| compound | symmetry | system | method | remark | result | experimental value |
|---|---|---|---|---|---|---|
| F4In2Mn | I4/mmm, #139 | - | CHGNet 0.3.0 (machine-learned potential) | - | lowest zone-center optical phonon frequency (negative if imaginary) 27.47 cm-1 | - |
| O6Pb2SSe | Pm, #6 | (010) biaxial strain, ε = +1% | optB86b-vdW | - | computed minimum direct band gap 3.026 eV | - |
| K6Te4Zn | P6_3mc, #186 | - | PET-OMat-S (machine-learned potential) | - | formation energy per atom -0.97 eV atom⁻¹ | - |
| WZ gallium monoarsenide | - | [0001] axis strained uniaxially by -0.75% | DFT-PBEsol | - | average Poisson strain 0.137 % | - |
| Si2Sn | Fm-3m, #225 | - | DFT-PBEsol | - | calculated density 4.286 g cm⁻³; mean distance to the closest neighbouring atom 2.802 Å; lattice parameter a 6.472 Å; shortest distance between tin and a neighbouring atom 2.802 Å | - |
| Gd2O13Pt6Sr4 | Fmmm, #69 | - | PBE+U | - | largest single-site spin moment (m_max) 6.840 Bohr magnetons | - |
| Bi4Ti3O12 (BIT) | C2/m, #12 | biaxially strained by +1.6% in the (001) plane, cell otherwise fixed | DFT-PBE | - | average electron effective mass 0.66 m₀ | - |
| cubic barium metatitanate | - | optimization started from an orthorhombic Pmmm cell | PW91 | - | ΔE relative to Pm-3m 0.00 meV/atom | - |
| WZ aluminium arsenide | - | - | PW91 | - | computed minimum direct band gap 1.740 eV | AlAs (zincblende, F-43m): smallest direct gap = 3.14 eV (300 K, transmission) |
| SiSe2 (silicon(IV) selenide) | Ibam, #72 | [001] axis strained uniaxially by -2.4% | r2SCAN+D3(BJ) | - | average volume per atom 27.4 Å³ per atom | unstrained SiSe2 (Ibam): volume = 28.25 Å³/atom (diffraction) |
| ordered Cd0.2Zn0.8Te | I-4m2, #119 | 6 GPa | bond-order (force field) | - | average volume per atom 26.1 Å³ per atom | - |
| Sn3Ge5 | P3m1 | at 2 GPa | DFT-PBE | - | average volume per atom 27.4 Å³ per atom | - |
| YGa2 | P6/mmm | - | DFT (LDA) | - | average volume per atom 19.5 Å³ per atom | volume = 21.05 Å³/atom (diffraction) |
| Bi6NaY | P4/mmm, #123 | [001] axis strained uniaxially by +0.75% | PET-OMAD-S (machine-learned potential) | - | E_strain 0.106 meV/atom; applied uniaxial stress (σ > 0 for tension) 0.159 GPa | - |
| HfTa2C3 | P-3m1 | -0.5% uniaxial strain along [1-100] | DFT-PBE | - | DOS within ~0.2 eV of EF 0.269 states/eV per atom; E_strain 0.430 meV/atom; applied uniaxial stress (σ > 0 for tension) -2.473 GPa | - |
| AgLaPb5 | P4/mmm, #123 | biaxially strained by +1.5% in the (001) plane, cell otherwise fixed | DFT-PBEsol | - | DOS within ~0.2 eV of EF 0.460 states/eV per atom; average of the two in-plane principal stresses (tension taken as positive) 1.472 GPa | - |
| ordered Ga0.25Al0.75N | C2/m, #12 | (001) biaxial strain, ε = +2% | DFT-PBEsol | - | average volume per atom 10.4 Å³ per atom | - |
| C4NbTa2Ti | P2/m, #10 | [010] axis strained uniaxially by +0.8% | DFT-PBE | - | lattice parameter a 5.438 Å; length of lattice vector b 3.171 Å; unit cell dimension c 5.444 Å; calculated density 10.34 g cm⁻³; mean distance to the closest neighbouring atom 2.218 Å; minimum distance from C to its nearest neighbors 2.210 Å | - |
| CGePb2 | P-4m2, #115 | - | optB88-vdW | - | compression modulus 46 GPa | - |
| Au4Co | P-1, #2 | - | PET-OMat-S (machine-learned potential) | - | θD^el 140.3 K | - |
| Cs2O3Pb | Cmc2_1, #36 | 4 GPa | DFT-PBEsol | - | average volume per atom 20.5 Å³ per atom | - |
| CoGe2Ni3Si2 | Pm, #6 | applied [001]–[010] shear of +6.75% | AM05 | - | computed band gap 0.00 eV | - |
| Ir4InAlB4 | C2/m | - | DFT-PBEsol | - | formation energy per atom -0.31 eV atom⁻¹ | - |
| B4CoFe5Mn2 | Pm, #6 | - | PET-OMat-S (machine-learned potential) | - | formation energy per atom -0.31 eV atom⁻¹ | - |
| BiCdGeN | P3m1, #156 | - | DFT-PBE | - | average volume per atom 24.3 Å³ per atom | - |
| CdMg2O5Zn2 | R3m, #160 | - | MACE-MPA-0 (machine-learned potential) | - | second-order elastic constant C44 29.75 GPa; ν_VRH 0.347; longitudinal wave velocity of the polycrystalline aggregate 5.794 km/s; isotropic aggregate VS 2.805 km/s; θD^el 397.4 K | - |
| FeZnTe2 | P-4m2 | - | rev-vdW-DF2 | doubtful | DOS within ~0.4 eV of EF 0.809 states/eV per atom | - |
| CoGeNiSi | Pm, #6 | (001) biaxial strain, ε = -1% | PET-OMat-S (machine-learned potential) | - | E_strain 2.056 meV/atom; average of the two in-plane principal stresses (tension taken as positive) -2.585 GPa | - |
| HfZrSnS6 | P3m1 | +2% biaxial strain in the (0001) plane, other dimensions held | PBE+D3(BJ) | - | computed band gap 0.86 eV | - |
| NbO4V | I4_1md, #109 | - | PET-OMat-S (machine-learned potential) | - | lowest zone-center optical phonon frequency (negative if imaginary) 70.82 cm-1 | - |
| HgSSeZn | Pmm2, #25 | (001) biaxial strain, ε = +3% | MACE-MPA-0 (machine-learned potential) | - | E_strain 6.833 meV/atom; average of the two in-plane principal stresses (tension taken as positive) 1.436 GPa | - |
| ordered Hg0.5Zn0.5Se | P3m1, #156 | [0001] axis strained uniaxially by -2% | DFT-PBEsol | - | average Poisson strain 0.654 % | - |